Simulation summary

When trigonal TiSiO4 (space group P-3m1, #164) is calculated with PBEsol+U, the mean electron effective mass is 1.34 electron masses.

When a 2D sheet of GaSe (uniaxially strained in-plane by +3%, normal to a shortest lattice vector) is calculated with GGA-PBE, the ionization potential is 5.75 eV.

We ran PBE0@PBE on rhombohedral NbTaLi2O6 (space group R3, #146) (under biaxial strain of -1.2% in the (0001) plane) and found that its calculated band gap is 6.68 eV.

When orthorhombic Ni3Fe (space group Pmmm, #47) is calculated with PET-OMat-S (machine-learned potential), the volume is 11.0 Å³ per atom. As measured, Ni3Fe (Pm-3m) has a volume of 11.14 Å³/atom (diffraction).

We ran GGA-PBE on Y4Fe3Rh6Si5 (space group R-3m) and found that its net magnetic moment is 0.14 μB per atom.

When trigonal ZrPCl (space group P3m1, #156) (under biaxial strain of -1.6% in the (0001) plane) is calculated with PBE+D3(BJ) (remark: without LO-TO splitting), the highest zone-center phonon frequency is 367 cm⁻¹.

We ran GGA-PBE on hexagonal ZnHgSe2 (space group P63mc, #186) and found that its volume is 27.0 Å³ per atom.

We ran r²SCAN on cubic Ta3Ge (space group Pm-3m, #221) and found that its formation energy is -0.10 eV per atom.

We ran SevenNet-l3i5 (machine-learned potential) on matlockite (PbFCl) (space group P4/nmm, #129) (under biaxial strain of -1.5% in the (001) plane) and found that its energy relative to the unstrained cell is 1.713 meV/atom and its mean in-plane stress, positive in tension is -0.877 GPa.

We ran PBE0 on rhombohedral Cs2O (space group R-3m, #166) and found that its calculated smallest direct gap is 2.587 eV. When Cs2O (R-3m) is measured, the smallest direct gap is 2.2 eV (powder, 4.2 K, optical absorption).

When trigonal Ni2RuMo3Si3 (space group P3m1, #156) is calculated with SevenNet-l3i5 (machine-learned potential), the lowest optical phonon at the zone centre (negative if imaginary) is -40.13 cm⁻¹.

We ran MACE-MPA-0 (machine-learned potential) on orthorhombic CrCS (space group Pmn21, #31) (under biaxial strain of +1.6% in the (001) plane) (remark: doubtful: it relaxed to a cell whose proportions differ from the given one's by over 8%) and found that its energy relative to the unstrained cell is 2.430 meV/atom and its mean in-plane stress, positive in tension is 1.843 GPa.

When monoclinic Hf2SSe2Te (space group Cm, #8) (ε_[001] = -2.4%, uniaxial) is calculated with PBE+D3(BJ), the longest distance from S to its first shell of neighbours is 2.540 Å and the mean transverse strain is 0.438 %.

When cubic RuSi2 (space group Fm-3m, #225) (in the CoSi2 lattice) is calculated with SevenNet-0 (machine-learned potential) (remark: without LO-TO splitting), the highest zone-center phonon frequency is 350 cm⁻¹.

When rhombohedral CaBaF4 (space group R-3m, #166) (under biaxial strain of +1.5% in the (11-20) plane) is calculated with GGA-PBEsol, the mean electron effective mass is 0.50 electron masses.

When orthorhombic TiWHf2O8 (space group Cmm2, #35) (ε_[001] = -3.6%, uniaxial) is calculated with GGA-PBEsol, the net magnetic moment is 0.14 μB per atom.

We ran GGA-PBE on trigonal Al3GaIn2N6 (space group P31m, #157) (ε_[0001] = -1.2%, uniaxial) and found that its lattice constant a is 5.706 Å, its lattice constant c is 5.294 Å, its density is 5.165 g/cm³, its mean distance to the nearest neighbour is 1.947 Å, its shortest distance from N to its first shell of neighbours is 1.879 Å and its longest distance from N to its first shell of neighbours is 2.183 Å.

We ran vdW-DF-C09 on orthorhombic TiZrPb2O6 (space group Amm2, #38) (ε_[100] = -1%, uniaxial) (remark: doubtful) and found that its hole mass (harmonic mean over directions) is 0.550 m_e.

We ran GGA-PBE on monoclinic Al3GaN4 (space group Pm, #6) (ε_[100] = -1%, uniaxial) and found that its volume is 10.8 Å³ per atom.

When monoclinic Zr2Hf4C3N3 (space group Cm, #8) (under biaxial strain of +1.2% in the (010) plane) is calculated with RPBE, the density of states within about 0.4 eV of the Fermi level is 0.233 states/eV per atom.

We ran GGA-PBEsol on orthorhombic Be3HgS2Se2 (space group Pmm2, #25) and found that its lowest optical phonon at the zone centre (negative if imaginary) is 33.73 cm⁻¹.

When tetragonal CaCs2H2Cl2 (space group P4/mmm, #123) is calculated with PBE+D3(BJ), the mean electron effective mass is 1.10 electron masses.

When calcite-type SrCO3 (ε_[1-100] = -3%, uniaxial) is calculated with r²SCAN, the energy relative to the unstrained cell is 2.341 meV/atom and the uniaxial stress, positive in tension is -1.579 GPa.

When orthorhombic Ni2FeMn (space group Pmm2, #25) (ε_[100] = -3.6%, uniaxial) is calculated with GGA-PBEsol (remark: doubtful), the longest distance from Fe to its first shell of neighbours is 2.506 Å and the mean transverse strain is 0.824 %.